Relaxed structures from a DFT study of Ag on Ge's site in GeO2 (P3121)

They can include metastable forms and reference structures, such as a clean host or a free molecule. Learned potentials proposed many of the starting structures, and made any amorphous part.

A periodic cell (AgGe23O48, charge +4, net moment 5 μB), relaxed in HSE06 with forces of up to 0.33 eV/Å left:
72
Lattice="-4.9875 -8.6387 0 -9.9751 0 0 0 0 -11.3487" pbc="T T T"
Ge -8.605 -6.248 -11.326
Ge -11.077 -1.949 -11.254
O -7.003 -0.447 -11.166
O -9.283 -4.727 -10.83
O -4.087 -4.58 -10.764
O -1.804 -0.42 -10.838
Ag -11.597 -7.265 -10.27
O -8.83 -7.341 -9.979
O -6.284 -2.958 -9.958
O -11.1 -2.905 -9.787
O -14.133 -8.109 -9.67
Ge -7.766 -8.636 -9.45
Ge -5.24 -4.278 -9.464
Ge -10.132 -4.267 -9.395
O -9.196 -0.53 -9.134
O -6.197 -5.66 -9.049
O -3.827 -1.284 -8.951
O -11.211 -5.641 -8.923
O -11.577 -8.173 -8.31
O -6.792 -8.191 -8.078
O -4.301 -3.899 -8.062
O -9.097 -4.178 -8.011
Ge -6.093 -6.669 -7.631
Ge -3.675 -2.355 -7.584
Ge -11.063 -6.622 -7.436
O -4.457 -6.886 -7.079
O -2.04 -2.621 -7.057
O -9.458 -6.993 -6.968
Ge -8.645 -3.312 -6.599
O -6.967 -2.998 -6.607
O -6.941 -5.979 -6.249
O -4.508 -1.653 -6.223
O -11.989 -6.031 -6.144
O -9.519 -1.913 -6.132
Ge -8.506 -6.359 -5.658
Ge -1.238 -1.944 -5.689
Ge -3.676 -6.3 -5.646
Ge -6.034 -1.991 -5.505
O -9.13 -4.641 -5.294
O -6.782 -0.464 -5.168
O -1.756 -0.374 -5.18
O -4.193 -4.746 -5.049
O -13.771 -7.371 -4.285
O -11.338 -3.039 -4.318
O -8.688 -7.29 -4.218
O -5.969 -2.876 -3.989
Ge -10.239 -4.259 -3.83
Ge -7.766 -0.05 -3.788
Ge -2.705 -0.029 -3.768
Ge -5.207 -4.388 -3.707
O -11.124 -5.703 -3.475
O -8.756 -1.371 -3.262
O -3.658 -1.408 -3.278
O -6.331 -5.605 -3.247
O -9.242 -3.961 -2.464
O -6.734 -8.287 -2.368
O -11.729 -8.244 -2.424
O -4.098 -4.064 -2.198
Ge -11.026 -6.706 -2.067
Ge -6.203 -6.717 -1.896
Ge -8.642 -2.425 -1.884
Ge -3.553 -2.312 -1.818
O -4.521 -6.76 -1.424
O -7.009 -2.773 -1.386
O -9.518 -6.976 -1.287
O -2.013 -2.751 -1.181
Ge -3.699 -5.354 -0.882
O -12.009 -5.942 -0.745
O -4.549 -1.665 -0.565
O -6.988 -6.017 -0.518
O -9.466 -1.773 -0.504
Ge -6.159 -2.061 -0.072

A periodic cell (AgGe23O48, charge +3, net moment 2 μB), relaxed in HSE06 with forces of up to 0.33 eV/Å left:
72
Lattice="-4.9875 -8.6387 0 -9.9751 0 0 0 0 -11.3487" pbc="T T T"
Ge -8.592 -6.25 -11.343
Ge -11.084 -1.961 -11.258
Ge -6.194 -1.795 -11.296
O -7.001 -0.258 -11.172
O -9.307 -4.741 -10.859
O -1.791 -0.427 -10.83
O -4.061 -4.599 -10.742
Ag -11.656 -7.295 -10.19
O -8.781 -7.32 -9.984
O -6.268 -2.896 -9.945
O -11.131 -2.952 -9.811
O -14.238 -8.322 -9.528
Ge -5.256 -4.225 -9.487
Ge -7.753 -8.629 -9.448
Ge -10.168 -4.32 -9.418
O -6.206 -5.622 -9.072
O -11.238 -5.689 -8.955
O -9.196 -0.743 -8.987
O -3.777 -1.302 -8.949
O -11.552 -8.184 -8.481
O -6.802 -8.159 -8.068
O -4.311 -3.896 -8.07
O -9.124 -4.18 -8.041
Ge -6.109 -6.626 -7.65
Ge -3.665 -2.364 -7.583
Ge -11.09 -6.81 -7.502
O -4.482 -6.842 -7.092
O -9.458 -6.997 -6.978
O -2.04 -2.642 -7.032
Ge -8.675 -3.327 -6.621
O -6.991 -3.032 -6.63
O -6.967 -5.958 -6.26
O -11.959 -6.108 -6.196
O -4.506 -1.691 -6.211
O -9.532 -1.926 -6.122
Ge -8.534 -6.359 -5.674
Ge -3.646 -6.283 -5.685
Ge -1.245 -1.958 -5.663
Ge -6.054 -2.026 -5.538
O -9.139 -4.637 -5.283
O -6.82 -0.496 -5.257
O -1.791 -0.395 -5.163
O -4.138 -4.73 -5.044
O -13.775 -7.365 -4.329
O -11.318 -3.032 -4.278
O -8.692 -7.279 -4.218
O -5.983 -2.895 -4.011
Ge -7.755 -0.038 -3.854
Ge -10.199 -4.236 -3.784
Ge -2.737 -0.033 -3.752
Ge -5.174 -4.382 -3.713
O -11.119 -5.647 -3.398
O -6.3 -5.611 -3.28
O -8.731 -1.347 -3.275
O -3.691 -1.401 -3.235
O -11.644 -8.245 -2.57
O -9.153 -3.913 -2.46
O -6.734 -8.281 -2.377
O -4.11 -4.06 -2.179
Ge -11.011 -6.739 -2.05
Ge -6.196 -6.709 -1.918
Ge -8.58 -2.36 -1.864
Ge -3.6 -2.291 -1.754
O -4.515 -6.758 -1.443
O -9.471 -6.978 -1.324
O -6.966 -2.608 -1.292
O -2.038 -2.754 -1.179
Ge -3.689 -5.369 -0.864
O -12.014 -6.035 -0.697
O -6.979 -5.994 -0.547
O -9.494 -1.743 -0.527
O -4.523 -1.635 -0.473

A periodic cell (AgGe23O48, charge +2, net moment 3 μB), relaxed in HSE06 with forces of up to 0.17 eV/Å left:
72
Lattice="-4.9875 -8.6387 0 -9.9751 0 0 0 0 -11.3487" pbc="T T T"
Ge -8.621 -6.259 -11.331
Ge -11.08 -2.013 -11.249
O -7.042 -0.409 -11.226
O -9.3 -4.754 -10.813
O -4.057 -4.607 -10.766
O -1.773 -0.466 -10.826
Ag -11.64 -7.461 -10.113
O -8.77 -7.349 -9.986
O -6.269 -2.958 -9.964
O -11.168 -3.009 -9.816
O -14.235 -8.294 -9.57
Ge -5.236 -4.258 -9.504
Ge -2.747 -0.007 -9.453
Ge -10.199 -4.372 -9.374
O -6.177 -5.655 -9.067
O -3.773 -1.309 -8.962
O -9.25 -0.72 -9.046
O -11.211 -5.714 -8.869
O -11.693 -8.268 -8.165
O -6.79 -8.177 -8.064
O -9.073 -4.117 -8.071
O -4.3 -3.905 -8.078
Ge -6.091 -6.645 -7.64
Ge -3.671 -2.367 -7.597
Ge -11.142 -6.836 -7.429
O -4.474 -6.847 -7.061
O -2.037 -2.618 -7.047
O -9.473 -6.977 -6.937
Ge -8.652 -3.292 -6.643
O -6.971 -2.987 -6.645
O -6.952 -5.949 -6.267
O -4.492 -1.677 -6.219
O -11.965 -6.015 -6.137
O -9.521 -1.904 -6.119
Ge -8.524 -6.329 -5.678
Ge -3.64 -6.265 -5.66
Ge -1.239 -1.945 -5.678
Ge -6.051 -1.966 -5.556
O -9.101 -4.594 -5.304
O -6.817 -0.455 -5.221
O -1.764 -0.38 -5.165
O -4.187 -4.722 -5.037
O -13.796 -7.361 -4.314
O -11.329 -3.035 -4.309
O -8.644 -7.246 -4.214
O -5.995 -2.847 -4.032
Ge -10.197 -4.235 -3.829
Ge -7.765 -0.019 -3.818
Ge -2.708 -0.004 -3.754
Ge -5.212 -4.343 -3.708
O -11.035 -5.703 -3.511
O -6.341 -5.559 -3.249
O -3.674 -1.363 -3.244
O -8.734 -1.331 -3.232
O -11.653 -8.208 -2.552
O -9.187 -3.919 -2.482
O -6.704 -8.254 -2.381
O -4.125 -4.022 -2.213
Ge -11.018 -6.689 -2.071
Ge -6.2 -6.676 -1.901
Ge -8.57 -2.397 -1.856
Ge -3.598 -2.276 -1.775
O -4.513 -6.721 -1.458
O -9.48 -6.953 -1.338
O -6.963 -2.77 -1.341
O -2.03 -2.734 -1.215
O -11.981 -5.821 -0.854
Ge -3.667 -5.33 -0.907
O -6.994 -6.016 -0.516
O -9.482 -1.822 -0.501
O -4.54 -1.683 -0.489
Ge -6.23 -1.887 0

A periodic cell (AgGe23O48, charge +1, net moment 2 μB), relaxed in HSE06 with forces of up to 0.21 eV/Å left:
72
Lattice="-4.9875 -8.6387 0 -9.9751 0 0 0 0 -11.3487" pbc="T T T"
Ge -8.7 -6.254 -11.338
Ge -11.104 -1.965 -11.272
O -7.037 -0.321 -11.256
O -9.376 -4.75 -10.822
O -4.162 -4.592 -10.783
O -1.755 -0.405 -10.831
Ag -11.856 -7.397 -10.041
O -8.765 -7.311 -9.962
O -11.225 -2.982 -9.859
O -6.288 -2.875 -9.949
Ge -5.259 -4.178 -9.47
Ge -7.69 -8.576 -9.44
Ge -10.246 -4.33 -9.37
O -6.23 -5.538 -8.993
O -8.666 -1.478 -9.005
O -3.702 -1.248 -8.918
O -11.257 -5.652 -8.815
O -9.079 -0.259 -8.75
O -11.548 -8.241 -8.15
O -6.7 -8.112 -8.088
O -4.231 -3.841 -8.112
O -9.168 -4.006 -8.048
Ge -6.06 -6.576 -7.596
Ge -3.567 -2.332 -7.577
Ge -8.532 -2.486 -7.495
Ge -11.01 -6.796 -7.416
O -4.389 -6.691 -7.144
O -1.934 -2.623 -7.059
O -9.328 -6.865 -7.001
O -6.914 -2.781 -6.95
O -9.407 -1.752 -6.188
O -4.412 -1.714 -6.178
O -11.866 -6.097 -6.067
O -6.846 -5.997 -6.143
Ge -13.543 -6.295 -5.673
Ge -11.055 -1.984 -5.687
Ge -6.039 -1.994 -5.663
Ge -8.486 -6.247 -5.621
O -6.756 -0.481 -5.228
O -1.713 -0.45 -5.168
O -9.098 -4.71 -5.096
O -4.099 -4.768 -4.994
O -13.82 -7.455 -4.399
O -8.693 -7.364 -4.284
O -11.21 -3.033 -4.31
O -6.077 -2.965 -4.193
Ge -7.773 -0.089 -3.867
Ge -5.238 -4.399 -3.764
Ge -10.184 -4.329 -3.792
Ge -2.739 -0.088 -3.824
O -11.238 -5.638 -3.35
O -6.371 -5.601 -3.283
O -8.741 -1.401 -3.285
O -3.717 -1.438 -3.284
O -11.718 -8.248 -2.563
O -6.794 -8.297 -2.403
O -9.278 -3.961 -2.358
O -4.197 -4.045 -2.216
Ge -11.137 -6.731 -2.01
Ge -6.292 -6.718 -1.935
Ge -8.621 -2.425 -1.87
Ge -3.641 -2.301 -1.789
O -4.612 -6.754 -1.455
O -9.584 -6.986 -1.303
O -7 -2.731 -1.334
O -2.072 -2.718 -1.209
Ge -3.776 -5.358 -0.901
O -12.118 -5.936 -0.743
O -7.087 -6.011 -0.572
O -9.521 -1.745 -0.551
O -4.576 -1.673 -0.511
Ge -6.27 -1.825 -0.01

A periodic cell (AgGe23O48, net moment 3 μB), relaxed in HSE06 with forces of up to 0.10 eV/Å left:
72
Lattice="-4.9875 -8.6387 0 -9.9751 0 0 0 0 -11.3487" pbc="T T T"
Ge -11.06 -2.091 -11.287
O -4.333 -4.443 -11.024
O -6.791 -0.337 -10.955
O -9.139 -4.753 -10.769
O -1.589 -0.516 -10.743
O -8.682 -7.396 -10.023
O -11.284 -3.214 -9.976
O -3.906 -6.737 -9.869
O -6.165 -2.828 -9.909
Ge -5.189 -4.228 -9.509
Ag -8.703 -0.01 -9.455
Ge -2.646 -0.009 -9.456
Ge -10.175 -4.43 -9.403
O -11.15 -5.831 -9.005
O -8.889 -1.922 -9.042
O -6.297 -5.443 -8.935
O -3.692 -1.264 -8.89
O -6.579 -8.14 -8.168
O -4.154 -3.904 -8.143
O -11.781 -8.319 -7.959
O -9.323 -4.214 -7.887
Ge -6.074 -6.566 -7.623
Ge -3.595 -2.373 -7.552
Ge -11.066 -6.721 -7.527
Ge -8.63 -2.636 -7.517
O -4.458 -6.875 -7.057
O -9.451 -7.032 -6.976
O -6.974 -2.763 -6.985
O -1.965 -2.606 -7.013
O -11.94 -6.037 -6.191
O -6.951 -6.016 -6.226
O -9.411 -1.822 -6.17
O -4.5 -1.741 -6.208
Ge -8.568 -6.287 -5.668
Ge -3.612 -6.254 -5.671
Ge -11.057 -1.975 -5.654
Ge -6.134 -1.99 -5.677
O -4.229 -4.716 -5.164
O -6.756 -0.436 -5.179
O -1.671 -0.417 -5.16
O -9.182 -4.751 -5.141
O -13.721 -7.34 -4.315
O -8.656 -7.329 -4.276
O -11.218 -3.035 -4.278
O -6.22 -2.981 -4.246
Ge -10.194 -4.347 -3.786
Ge -5.206 -4.307 -3.777
Ge -7.718 -0.008 -3.782
Ge -2.654 -0.007 -3.782
O -11.206 -5.673 -3.315
O -6.227 -5.62 -3.284
O -3.664 -1.327 -3.288
O -8.731 -1.315 -3.248
O -11.743 -8.218 -2.386
O -6.657 -8.237 -2.405
O -9.216 -3.938 -2.4
O -4.193 -3.904 -2.423
Ge -11.12 -6.666 -1.885
Ge -6.066 -6.681 -1.909
Ge -8.598 -2.401 -1.892
Ge -3.577 -2.368 -1.895
O -9.486 -6.917 -1.356
O -4.422 -6.837 -1.392
O -6.951 -2.619 -1.372
O -1.961 -2.642 -1.336
O -11.96 -5.897 -0.575
O -4.461 -1.625 -0.587
O -6.951 -6.053 -0.548
O -9.444 -1.783 -0.504
Ge -8.582 -6.285 -0.011
Ge -3.642 -6.022 -0.044
Ge -6.076 -1.936 -0.036

A periodic cell (AgGe23O48, net moment 1 μB), relaxed in HSE06:
72
Lattice="-4.9875 -8.6387 0 -9.9751 0 0 0 0 -11.3487" pbc="T T T"
Ge -11.096 -2.058 -11.307
Ge -6.178 -1.88 -11.327
O -4.293 -4.522 -10.962
O -6.939 -0.319 -10.983
O -9.144 -4.754 -10.788
O -1.624 -0.487 -10.758
O -8.699 -7.38 -10.012
O -11.236 -3.151 -9.957
O -13.658 -6.817 -9.857
O -6.184 -2.868 -9.904
Ge -5.191 -4.231 -9.489
Ge -2.675 -0.01 -9.457
Ge -10.178 -4.427 -9.422
Ag -8.315 -0.004 -9.449
O -11.172 -5.789 -9.012
O -6.252 -5.503 -8.952
O -8.659 -1.831 -9.046
O -3.707 -1.282 -8.903
O -6.614 -8.169 -8.156
O -4.158 -3.904 -8.123
O -9.278 -4.132 -7.951
O -11.936 -8.341 -7.936
Ge -11.177 -6.782 -7.591
Ge -6.113 -6.598 -7.604
Ge -3.583 -2.372 -7.552
Ge -8.557 -2.606 -7.5
O -9.548 -7.074 -7.025
O -4.501 -6.871 -7.029
O -6.922 -2.775 -6.951
O -1.942 -2.59 -7.04
O -7.04 -6.043 -6.251
O -11.969 -6.014 -6.236
O -9.403 -1.784 -6.205
O -4.458 -1.742 -6.184
Ge -8.663 -6.333 -5.716
Ge -3.615 -6.255 -5.667
Ge -11.049 -1.956 -5.673
Ge -6.088 -1.988 -5.641
O -9.225 -4.773 -5.193
O -6.711 -0.44 -5.154
O -1.688 -0.417 -5.155
O -4.219 -4.72 -5.124
O -8.712 -7.357 -4.307
O -13.708 -7.348 -4.314
O -11.205 -3.016 -4.3
O -6.219 -2.997 -4.229
Ge -10.193 -4.338 -3.818
Ge -7.698 -0.008 -3.78
Ge -2.685 -0.007 -3.784
Ge -5.204 -4.316 -3.745
O -11.206 -5.659 -3.332
O -6.213 -5.639 -3.26
O -3.715 -1.303 -3.262
O -8.718 -1.308 -3.248
O -11.702 -8.215 -2.405
O -6.677 -8.236 -2.41
O -9.207 -3.936 -2.439
O -4.232 -3.884 -2.371
Ge -11.076 -6.667 -1.92
Ge -6.059 -6.7 -1.888
Ge -8.599 -2.402 -1.896
Ge -3.665 -2.324 -1.851
O -9.446 -6.915 -1.379
O -4.415 -6.875 -1.351
O -6.976 -2.646 -1.331
O -2.044 -2.619 -1.312
O -11.91 -5.885 -0.607
O -6.929 -6.069 -0.52
O -9.482 -1.788 -0.529
O -4.552 -1.581 -0.545
Ge -3.571 -6.05 -0.057
Ge -8.571 -6.286 -0.011

A periodic cell (AgGe23O48, charge -1, net moment 2 μB), relaxed in HSE06 with forces of up to 0.25 eV/Å left:
72
Lattice="-4.9875 -8.6387 0 -9.9751 0 0 0 0 -11.3487" pbc="T T T"
Ge -11.124 -2.07 -11.304
Ge -6.157 -1.804 -11.331
O -6.691 -0.202 -10.963
O -4.315 -4.585 -10.918
O -9.265 -4.783 -10.785
O -1.753 -0.514 -10.841
O -4.296 -7.277 -10.234
O -8.654 -7.334 -9.968
O -11.294 -3.155 -9.946
O -6.272 -2.869 -9.95
Ge -7.632 -8.631 -9.452
Ge -5.255 -4.203 -9.506
Ge -10.255 -4.443 -9.386
Ag -12.826 -8.307 -9.272
O -8.882 -1.428 -8.99
O -11.197 -5.809 -8.855
O -6.299 -5.472 -8.918
O -3.682 -1.261 -8.898
O -6.616 -8.166 -8.117
O -4.222 -3.863 -8.138
O -9.273 -3.981 -8.023
O -11.452 -8.461 -7.782
Ge -6.023 -6.609 -7.631
Ge -8.619 -2.413 -7.601
Ge -3.597 -2.354 -7.558
Ge -10.96 -6.857 -7.443
O -4.351 -6.821 -7.166
O -6.983 -2.656 -7.054
O -9.273 -6.864 -7.023
O -1.97 -2.639 -7.019
O -6.807 -6.049 -6.167
O -9.423 -1.78 -6.169
O -4.466 -1.723 -6.19
O -11.845 -6.08 -6.124
Ge -13.516 -6.277 -5.707
Ge -11.059 -2.01 -5.659
Ge -6.131 -1.92 -5.732
Ge -8.449 -6.249 -5.632
O -4.171 -4.752 -5.158
O -9.123 -4.748 -5.084
O -1.715 -0.474 -5.15
O -6.703 -0.42 -5.082
O -13.791 -7.407 -4.407
O -6.24 -3.009 -4.369
O -8.67 -7.351 -4.299
O -11.203 -3.078 -4.292
Ge -10.178 -4.372 -3.75
Ge -5.236 -4.313 -3.847
Ge -7.773 -0.019 -3.776
Ge -2.706 -0.049 -3.787
O -6.352 -5.567 -3.372
O -3.731 -1.334 -3.254
O -11.231 -5.645 -3.226
O -8.787 -1.323 -3.239
O -11.819 -8.201 -2.389
O -6.707 -8.219 -2.432
O -9.203 -3.942 -2.374
O -4.294 -3.897 -2.444
Ge -6.168 -6.628 -2.001
Ge -8.613 -2.389 -1.863
Ge -3.657 -2.392 -1.865
Ge -11.195 -6.686 -1.82
O -4.485 -6.674 -1.626
O -9.551 -6.956 -1.321
O -2.025 -2.68 -1.339
O -6.972 -2.562 -1.345
O -7.021 -6.019 -0.608
O -12.072 -5.995 -0.49
O -9.502 -1.805 -0.497
O -4.498 -1.679 -0.529
Ge -3.797 -6.185 -0.09
Ge -8.627 -6.292 -0.005

A periodic cell (AgGe23O48, charge -2, net moment 1 μB), relaxed in HSE06 with forces of up to 0.14 eV/Å left:
72
Lattice="-4.9875 -8.6387 0 -9.9751 0 0 0 0 -11.3487" pbc="T T T"
Ge -11.08 -2.085 -11.27
O -6.554 -0.047 -11.117
O -4.344 -4.571 -10.94
O -9.292 -4.803 -10.79
O -1.72 -0.522 -10.843
O -4.353 -7.287 -10.219
O -8.608 -7.329 -9.97
O -6.256 -2.746 -10.02
O -11.314 -3.191 -9.943
Ge -5.293 -4.109 -9.555
Ge -7.571 -8.612 -9.447
Ag -12.829 -8.416 -9.361
Ge -10.26 -4.464 -9.367
O -6.33 -5.384 -8.951
O -3.608 -1.243 -8.881
O -11.219 -5.817 -8.848
O -9.205 -1.31 -8.755
O -4.255 -3.815 -8.174
O -6.626 -8.083 -8.095
O -9.254 -4.029 -8.021
O -11.416 -8.527 -7.833
Ge -6.035 -6.515 -7.661
Ge -8.718 -2.403 -7.578
Ge -3.595 -2.342 -7.55
Ge -10.985 -6.924 -7.481
O -4.375 -6.721 -7.181
O -7.035 -2.653 -7.108
O -9.294 -6.874 -7.036
O -1.995 -2.69 -6.959
O -6.842 -5.98 -6.191
O -4.495 -1.716 -6.2
O -11.84 -6.147 -6.124
O -9.414 -1.994 -5.997
Ge -6.179 -1.917 -5.798
Ge -13.518 -6.268 -5.72
Ge -8.479 -6.241 -5.654
Ge -11.078 -2.098 -5.582
O -4.134 -4.732 -5.151
O -1.686 -0.522 -5.133
O -6.787 -0.44 -5.13
O -9.185 -4.784 -5.042
O -13.838 -7.406 -4.431
O -6.238 -2.999 -4.414
O -8.645 -7.366 -4.329
O -11.279 -3.155 -4.209
Ge -5.225 -4.284 -3.865
Ge -2.685 -0.052 -3.794
Ge -7.827 -0.03 -3.806
Ge -10.203 -4.42 -3.674
O -6.334 -5.549 -3.39
O -3.69 -1.35 -3.26
O -8.845 -1.307 -3.205
O -11.227 -5.697 -3.127
O -11.824 -8.241 -2.453
O -4.275 -3.894 -2.459
O -6.702 -8.197 -2.437
O -9.16 -3.941 -2.362
Ge -6.161 -6.604 -2.01
Ge -3.589 -2.412 -1.872
Ge -8.575 -2.382 -1.847
Ge -11.223 -6.785 -1.733
O -4.488 -6.659 -1.615
O -6.916 -2.502 -1.387
O -9.542 -6.987 -1.319
O -1.951 -2.679 -1.342
O -7.037 -5.992 -0.635
O -12.103 -5.995 -0.465
O -4.402 -1.705 -0.531
O -9.446 -1.847 -0.444
Ge -6.095 -1.645 -0.054
Ge -8.632 -6.3 -0.011
Ge -3.825 -6.195 -0.046

A periodic cell (AgGe23O48, charge +4, net moment 3 μB), relaxed in DD-RSH-CAM with forces of up to 0.16 eV/Å left:
72
Lattice="-4.9875 -8.6387 0 -9.9751 0 0 0 0 -11.3487" pbc="T T T"
Ge -8.615 -6.269 -11.326
Ge -11.08 -1.978 -11.241
O -6.938 -0.459 -11.111
O -9.264 -4.779 -10.777
O -4.104 -4.616 -10.779
O -1.794 -0.476 -10.8
Ag -11.617 -7.222 -10.28
O -8.8 -7.38 -10.019
O -6.238 -2.975 -10.015
O -11.051 -2.94 -9.808
O -14.136 -8.147 -9.691
Ge -7.745 -8.635 -9.453
Ge -5.216 -4.265 -9.484
Ge -10.107 -4.28 -9.379
O -9.184 -0.504 -9.087
O -6.158 -5.618 -9.032
O -11.163 -5.639 -8.918
O -3.781 -1.257 -8.916
O -11.568 -8.136 -8.301
O -6.793 -8.124 -8.118
O -4.289 -3.848 -8.115
O -9.115 -4.15 -7.991
Ge -6.107 -6.632 -7.642
Ge -3.684 -2.337 -7.583
Ge -11.071 -6.611 -7.445
O -4.508 -6.844 -7.055
O -2.083 -2.599 -7.024
O -9.495 -6.946 -6.939
Ge -8.659 -3.346 -6.568
O -7.007 -3.024 -6.513
O -6.99 -5.979 -6.294
O -4.561 -1.691 -6.254
O -12.03 -6.058 -6.188
O -9.558 -1.986 -6.111
Ge -8.515 -6.359 -5.665
Ge -3.681 -6.313 -5.655
Ge -1.253 -1.977 -5.674
Ge -6.039 -2.016 -5.485
O -9.136 -4.662 -5.287
O -1.756 -0.43 -5.155
O -6.777 -0.517 -5.121
O -4.177 -4.796 -5.011
O -13.738 -7.397 -4.332
O -8.636 -7.304 -4.253
O -11.32 -3.083 -4.338
O -5.878 -2.876 -3.988
Ge -10.221 -4.269 -3.838
Ge -7.758 -0.046 -3.79
Ge -2.683 -0.028 -3.773
Ge -5.169 -4.385 -3.698
O -11.072 -5.698 -3.451
O -6.301 -5.56 -3.229
O -3.591 -1.398 -3.247
O -8.737 -1.334 -3.234
O -11.751 -8.194 -2.453
O -9.238 -3.91 -2.505
O -6.733 -8.229 -2.407
O -4.078 -4.059 -2.198
Ge -11.05 -6.693 -2.062
Ge -6.217 -6.685 -1.916
Ge -8.661 -2.402 -1.896
Ge -3.544 -2.318 -1.821
O -4.56 -6.693 -1.442
O -7.051 -2.72 -1.383
O -9.588 -6.945 -1.239
O -2.051 -2.752 -1.131
Ge -3.708 -5.333 -0.9
O -12.056 -5.968 -0.763
O -7.038 -6.04 -0.561
O -4.581 -1.707 -0.619
O -9.511 -1.802 -0.538
Ge -6.163 -2.067 -0.097

A periodic cell (AgGe23O48, charge +3, net moment 4 μB), relaxed in DD-RSH-CAM with forces of up to 0.21 eV/Å left:
72
Lattice="-4.9875 -8.6387 0 -9.9751 0 0 0 0 -11.3487" pbc="T T T"
Ge -8.648 -6.272 -11.326
Ge -11.078 -2.007 -11.241
O -7 -0.568 -11.14
O -9.296 -4.795 -10.759
O -4.118 -4.58 -10.819
O -1.763 -0.489 -10.804
Ag -11.678 -7.261 -10.225
O -8.761 -7.388 -10.027
O -6.243 -3.014 -10.005
O -11.087 -2.982 -9.82
O -14.166 -8.325 -9.596
Ge -5.2 -4.283 -9.49
Ge -2.731 0 -9.462
Ge -10.138 -4.317 -9.347
O -6.117 -5.65 -9.033
O -9.155 -0.678 -8.987
O -3.733 -1.284 -8.944
O -11.171 -5.612 -8.809
O -11.703 -8.122 -8.195
O -6.776 -8.138 -8.112
O -4.281 -3.851 -8.118
O -9.042 -4.065 -8.049
Ge -6.086 -6.648 -7.632
Ge -3.672 -2.337 -7.598
Ge -11.113 -6.682 -7.421
O -4.502 -6.847 -7.018
O -2.076 -2.591 -7.02
O -9.5 -6.931 -6.922
Ge -8.649 -3.308 -6.596
O -6.997 -2.983 -6.528
O -6.98 -5.972 -6.302
O -4.545 -1.679 -6.267
O -12.005 -6.053 -6.122
O -9.551 -1.963 -6.101
Ge -8.517 -6.337 -5.681
Ge -1.246 -1.97 -5.672
Ge -3.658 -6.309 -5.632
Ge -6.031 -1.979 -5.502
O -9.112 -4.631 -5.313
O -6.772 -0.488 -5.118
O -1.741 -0.423 -5.146
O -4.189 -4.796 -4.996
O -13.753 -7.403 -4.313
O -8.606 -7.271 -4.257
O -11.322 -3.08 -4.344
O -5.886 -2.846 -4.011
Ge -10.219 -4.279 -3.879
Ge -7.658 -8.635 -3.772
Ge -7.749 -0.033 -3.771
Ge -5.186 -4.356 -3.7
O -11.017 -5.74 -3.532
O -6.323 -5.524 -3.224
O -3.598 -1.352 -3.248
O -8.701 -1.341 -3.208
O -9.251 -3.926 -2.534
O -11.747 -8.168 -2.444
O -6.715 -8.197 -2.411
O -4.109 -4.011 -2.224
Ge -11.054 -6.651 -2.078
Ge -6.229 -6.645 -1.907
Ge -8.643 -2.446 -1.896
Ge -3.569 -2.288 -1.829
O -4.57 -6.654 -1.446
O -7.046 -2.832 -1.388
O -9.575 -6.919 -1.283
O -2.065 -2.712 -1.159
O -12.035 -5.783 -0.909
Ge -3.697 -5.294 -0.936
O -7.064 -6.024 -0.556
O -4.616 -1.709 -0.628
O -9.503 -1.869 -0.535
Ge -6.191 -2.114 -0.095

A periodic cell (AgGe23O48, charge +2, net moment 3 μB), relaxed in DD-RSH-CAM with forces of up to 0.38 eV/Å left:
72
Lattice="-4.9875 -8.6387 0 -9.9751 0 0 0 0 -11.3487" pbc="T T T"
Ge -8.632 -6.271 -11.34
Ge -11.083 -2.032 -11.245
O -6.997 -0.419 -11.193
O -9.301 -4.804 -10.774
O -4.08 -4.628 -10.789
O -1.759 -0.513 -10.79
Ag -11.627 -7.457 -10.108
O -8.731 -7.378 -10.033
O -6.224 -2.972 -10.02
O -11.13 -3.038 -9.843
O -14.211 -8.415 -9.54
Ge -5.213 -4.242 -9.522
Ge -2.724 0 -9.459
Ge -10.184 -4.378 -9.369
O -6.132 -5.613 -9.046
O -11.172 -5.709 -8.857
O -3.728 -1.273 -8.925
O -9.224 -0.769 -8.924
O -11.675 -8.222 -8.183
O -6.782 -8.111 -8.11
O -9.11 -4.086 -8.055
O -4.288 -3.849 -8.13
Ge -6.097 -6.61 -7.648
Ge -3.681 -2.344 -7.596
Ge -11.143 -6.809 -7.44
O -4.521 -6.81 -7.023
O -2.084 -2.595 -7.009
O -9.508 -6.925 -6.922
Ge -8.675 -3.319 -6.619
O -7.018 -3.011 -6.565
O -6.998 -5.959 -6.309
O -11.998 -6.053 -6.161
O -4.546 -1.715 -6.248
O -9.566 -1.971 -6.103
Ge -8.534 -6.329 -5.688
Ge -3.643 -6.285 -5.655
Ge -1.258 -1.97 -5.661
Ge -6.062 -2.001 -5.538
O -9.11 -4.616 -5.303
O -6.817 -0.517 -5.176
O -1.777 -0.433 -5.134
O -4.166 -4.775 -4.992
O -13.753 -7.389 -4.343
O -8.615 -7.26 -4.257
O -11.301 -3.064 -4.322
O -5.922 -2.863 -4.038
Ge -10.174 -4.237 -3.84
Ge -7.745 -0.022 -3.813
Ge -2.705 0 -3.759
Ge -5.177 -4.346 -3.699
O -10.987 -5.683 -3.494
O -6.311 -5.527 -3.241
O -3.631 -1.351 -3.215
O -8.696 -1.301 -3.194
O -11.652 -8.154 -2.583
O -9.168 -3.871 -2.532
O -6.726 -8.192 -2.418
O -4.114 -4.008 -2.215
Ge -11.033 -6.661 -2.078
Ge -6.223 -6.643 -1.921
Ge -8.574 -2.385 -1.86
Ge -3.595 -2.274 -1.778
O -4.564 -6.652 -1.473
O -9.533 -6.912 -1.313
O -6.992 -2.733 -1.329
O -2.062 -2.715 -1.18
O -12.029 -5.826 -0.903
Ge -3.683 -5.306 -0.93
O -7.044 -6.022 -0.562
O -9.52 -1.858 -0.537
O -4.567 -1.713 -0.532
Ge -6.226 -1.886 -0.015
